{"formula": "As4O6 (arsenic trioxide)", "sg": "P6_3/mmc, No. 194", "experimental value": "As4O6 (monoclinic, P21/c): band gap 4.0 eV", "xc": "hybrid DFT (HSE06)", "theoretical least direct gap [eV]": 5.17}
{"formula": "Li2Bi2GaO5(OH)5", "sg": "P1", "xc": "hybrid DFT (HSE06)", "theoretical least direct gap [eV]": 3.19}
{"formula": "In2TeSe", "sg": "R3m, No. 160", "xc": "hybrid DFT (HSE06)", "theoretical least direct gap [eV]": 1.21, "theoretical band gap with spin-orbit coupling [eV]": 1.10, "density [g/cm³]": 5.12, "energy above competing phases [meV/atom]": 19}
{"formula": "ZnAlBO4", "sg": "Pnma, No. 62", "xc": "r2SCANh", "theoretical least direct gap [eV]": 6.08, "density [g/cm³]": 4.56, "energy above competing phases [meV/atom]": 40}
{"formula": "InAlO3", "sg": "P6_3/mmc, No. 194", "xc": "hybrid DFT (HSE06)", "theoretical least direct gap [eV]": 4.39, "theoretical band gap with spin-orbit coupling [eV]": 4.06}
{"formula": "BeCO3 (beryllium carbonate)", "sg": "P4_122, No. 91", "xc": "hybrid DFT (HSE06)", "theoretical least direct gap [eV]": 8.24}
{"formula": "AcVO4", "sg": "Cmce, No. 64", "xc": "hybrid DFT (HSE06)", "theoretical least direct gap [eV]": 4.79, "theoretical band gap with spin-orbit coupling [eV]": 4.76}
{"formula": "YCuOTe", "sg": "P4/nmm, No. 129", "xc": "hybrid DFT (HSE06)", "theoretical least direct gap [eV]": 2.71, "theoretical band gap with spin-orbit coupling [eV]": 1.91, "density [g/cm³]": 6.58, "energy above competing phases [meV/atom]": 15}
{"formula": "Mg3Nb2O8", "sg": "C2/m, No. 12", "xc": "hybrid DFT (HSE06)", "theoretical least direct gap [eV]": 6.07, "theoretical band gap with spin-orbit coupling [eV]": 5.93}
{"formula": "Hf2Mo2SiO12", "sg": "Pbcn, No. 60", "xc": "hybrid DFT (HSE06)", "theoretical least direct gap [eV]": 4.33}
{"formula": "Sr2PtO3", "sg": "Imm2, No. 44", "xc": "hybrid DFT (HSE06)", "theoretical least direct gap [eV]": 2.50, "theoretical band gap with spin-orbit coupling [eV]": 2.31}
{"formula": "Ag2BeSnTe4", "sg": "I-42m, No. 121", "xc": "hybrid DFT (HSE06)", "theoretical least direct gap [eV]": 0.31}
{"formula": "La2YTaO5Se2", "sg": "Cmcm, No. 63", "xc": "hybrid DFT (HSE06)", "theoretical least direct gap [eV]": 2.75}
{"formula": "Ba3BeO4", "sg": "R-3c, No. 167", "xc": "hybrid DFT (HSE06)", "theoretical least direct gap [eV]": 4.35}
{"formula": "CaBeSi2S6", "sg": "P1, No. 1", "xc": "hybrid DFT (HSE06)", "theoretical least direct gap [eV]": 3.92}
{"formula": "tetragonal double perovskite barium yttrium tantalate", "experimental value": "Ba2YTaO6 (Fm-3m): band gap 4.6 eV (powder, diffuse reflectance)", "xc": "hybrid DFT (HSE06)", "theoretical least direct gap [eV]": 5.08, "theoretical band gap with spin-orbit coupling [eV]": 5.02}
{"formula": "BeGaSiBN4", "sg": "I-4, No. 82", "xc": "hybrid DFT (HSE06)", "theoretical least direct gap [eV]": 4.77, "theoretical band gap with spin-orbit coupling [eV]": 4.76}
{"formula": "Na2Ba3H4SBr2", "sg": "I4/mmm, No. 139", "xc": "HSEsol", "theoretical least direct gap [eV]": 3.50, "density [g/cm³]": 3.95, "energy above competing phases [meV/atom]": 59}
{"formula": "BaPbAl4B4O14", "sg": "Amm2", "xc": "hybrid DFT (HSE06)", "theoretical least direct gap [eV]": 6.21}
{"formula": "La2Ta2O7I2", "sg": "P42/m", "xc": "hybrid DFT (HSE06)", "theoretical least direct gap [eV]": 2.25}
{"formula": "Ra2P2S6", "sg": "P31m, No. 157", "xc": "hybrid DFT (HSE06)", "theoretical least direct gap [eV]": 3.21}
{"formula": "chalcopyrite AgInS2", "sg": "I-42d", "experimental value": "band gap 1.87 eV (chalcopyrite, 300 K), band gap 1.87 eV (tetragonal chalcopyrite)", "xc": "hybrid DFT (HSE06)", "theoretical least direct gap [eV]": 1.48, "theoretical band gap with spin-orbit coupling [eV]": 1.47}
{"formula": "Rh2Mo3O12", "sg": "Pbcn, No. 60", "xc": "hybrid DFT (HSE06)", "theoretical least direct gap [eV]": 3.01}
{"formula": "ZnNiBr4", "sg": "Cmcm, No. 63", "xc": "hybrid DFT (HSE06)", "theoretical least direct gap [eV]": 3.07, "theoretical band gap with spin-orbit coupling [eV]": 2.94}